Simulation summary

[r²SCAN+rVV10] Na2GeS3 (P2_1/c): B0 = 23 GPa
[r²SCAN] half-Heusler ScNiSb (F-43m): B0 = 113 GPa
[r²SCAN] La3RhPd (P21/c): B0 = 48 GPa
[r²SCAN+rVV10] InGaSeS2 (Cmc2_1): B0 = 38 GPa
[r²SCAN] Th2PtP2 (P63/mmc): B0 = 141 GPa
[r²SCAN+U] Ca3Bi2Te6 (R-3m): B0 = 25 GPa
[r²SCAN] Al4SiC4 (Pnma): B0 = 181 GPa [experiment: Al4SiC4 (P63mc): bulk modulus 182 GPa (powder, 295 K, energy-dispersive synchrotron X-ray diffraction to 6 GPa)]
[r²SCAN] Sc6Ga2N (Fm-3m): B0 = 86 GPa
[r²SCAN+U+rVV10] CrO(PO4) (Pnma): B0 = 50 GPa
[r²SCAN+U] Ba4Mo3O10 (I4/mmm): B0 = 140 GPa
[GGA-PBEsol] Fe3B2 (P4/mbm): B0 = 261 GPa
[r²SCAN] LiY2AlO (P4/mmm): B0 = 79 GPa